{"compound": "B2AsP", "space_group": "Pmc2_1", "method": "PBEsol", "energy of mixing from BP and BAs in the P63mc structure [meV/atom]": 8.009}
{"compound": "CrRuPt4", "space_group": "Amm2", "method": "PET-OMat-S (machine-learned potential)", "transverse speed of sound in a polycrystal [km/s]": 2.031, "elastic Debye temperature [K]": 276.8}
{"compound": "PNF2", "space_group": "Cmc2_1", "method": "GW (G₀W₀@r2SCAN)", "theoretical widest gap near the Fermi level [eV]": 9.108, "theoretical gap between filled and empty levels [eV]": 9.108}
{"compound": "Ti3Mn8Al", "space_group": "P3m1", "system": "Zr substituting for Ti (next to 3 Al, 12 Mn and 1 Ti), 1 in 9", "method": "r2SCAN+SOC", "remark": "doubtful: it includes the strain energy of another functional's geometry", "substitution energy [eV]": 0.41}
{"compound": "Ce2N2Se", "space_group": "P-3m1", "system": "(11-20) surface, 7.8 Å film", "method": "r2SCAN+SOC", "remark": "doubtful: it includes the strain energy of another functional's geometry", "surface energy [J/m2]": 1.05}
{"compound": "GeSi7", "space_group": "Pmn2_1", "method": "LDA", "theoretical widest gap near the Fermi level [eV]": 0.414, "theoretical gap between filled and empty levels [eV]": 0.414}
{"compound": "LaCu10In", "space_group": "Pmmm", "system": "Pt dopant on a Cu site (site 3 of 5), substituted fraction x = 1/20", "method": "r2SCAN", "density of states within about 0.4 eV of the Fermi level [states/eV per atom]": 0.396}
{"compound": "Sc2PBi", "space_group": "P6_3/mmc", "method": "r2SCAN+rVV10", "density of states within about 0.4 eV of the Fermi level [states/eV per atom]": 0.434}
{"compound": "Pd3Ni3Ag2Sn4", "space_group": "P2/m", "system": "neutral Ni vacancy (11-fold site), pure-element reservoirs, 24-atom supercell", "method": "HSE06", "remark": "doubtful: it includes the strain energy of another functional's geometry", "defect formation energy [eV]": 0.26}
{"compound": "YNi5B2", "space_group": "Immm", "system": "Zr dopant on an Y site, substituted fraction x = 1/4", "method": "vdW-DF3-opt1", "density of states within about 0.4 eV of the Fermi level [states/eV per atom]": 0.521}
{"compound": "SrTcO3", "space_group": "C2/m", "system": "(001) surface, 8.2 Å film", "method": "r2SCAN", "surface energy [J/m2]": 1.10}
{"compound": "YNbAsO", "space_group": "P4/nmm", "system": "neutral As vacancy, 32-atom cell", "method": "HSE06", "density of states within about 0.4 eV of the Fermi level [states/eV per atom]": 0.313}
{"compound": "wurtzite cadmium telluride", "space_group": "P6_3mc", "system": "Ir dopant on a Cd site, substituted fraction x = 1/18", "method": "HLE16", "net spin moment of the cell [μB]": 3.007, "largest spin moment on one atom [μB]": 1.626}
{"compound": "Zr2Ti2C3N", "space_group": "R-3m", "system": "(11-20) surface plane, 4.7-Å-thick slab", "method": "PBEsol", "work function [eV]": 3.67}
{"compound": "CeIrAlH2", "space_group": "P6_3/mmc", "system": "F dopant on a H site, substituted fraction x = 1/12", "method": "PBEsol", "substitution energy [eV]": -2.28}
{"compound": "1T-hafnium ditelluride", "system": "W dopant on a Hf site, substituted fraction x = 1/9", "method": "r2SCAN+rVV10", "density of states within about 0.4 eV of the Fermi level [states/eV per atom]": 0.349}
{"compound": "Ca6Si2O", "space_group": "P21/c", "system": "Ti substituting for Ca (site 1 of 3), 1 in 24", "method": "r2SCAN", "lattice constant a [Å]": 6.739, "lattice constant b [Å]": 6.866, "lattice constant c [Å]": 11.65, "mean distance from the doped site to its nearest neighbour [Å]": 2.247, "change in volume per atom [%]": -1.582}
{"compound": "Pb2CdSeTe2", "space_group": "P3m1", "system": "(11-20) surface, 6.6 Å film", "method": "HSE06", "ionization energy [eV]": 5.19}
{"compound": "Nb3Rh", "space_group": "Pm-3n", "system": "Sb dopant on a Rh site, substituted fraction x = 1/8", "method": "TM", "density of states within about 0.4 eV of the Fermi level [states/eV per atom]": 0.905}
{"compound": "InGaLu2O6", "space_group": "C2/m", "method": "MACE-MPA-0 (machine-learned potential)", "shear modulus (Hill average) [GPa]": 69.73, "Young's modulus (Hill average) [GPa]": 183.8, "highest zone-centre vibration of the computed cell [cm⁻¹]": 614.7, "energy of mixing from GaLuO3 and InLuO3 in the Cmcm structure [meV/atom]": 9.971, "Poisson's ratio (Hill average)": 0.318, "longitudinal speed of sound in a polycrystal [km/s]": 5.346}
{"compound": "CrRu5", "space_group": "Cm", "system": "neutral Ru vacancy (site 2 of 5), 36-atom supercell", "method": "r2SCAN", "density of states within about 0.4 eV of the Fermi level [states/eV per atom]": 0.915}
{"compound": "inverse trirutile WV2O6", "method": "HSE06", "largest spin moment on one atom [μB]": 1.627, "experiment": "ordered moment 0.9 μB (for V, neutron powder diffraction)"}
{"compound": "YIr2O6", "space_group": "P-31m", "system": "(11-20) surface plane, 10.4-Å-thick slab", "method": "PBEsol", "remark": "not the ground state; doubtful: the cells may differ in a second way, such as a distortion that only some of them made, so their differences needn't come from the stated change", "net moment [μB/atom]": 0.00}
{"compound": "TiRuRhIn", "space_group": "F-43m", "system": "neutral In antisite on the Ti site, 32-atom supercell", "method": "r2SCAN", "mean outward shift of the defect site's first shell of neighbours [Å]": 0.033, "largest shift of a host atom [Å]": 0.033}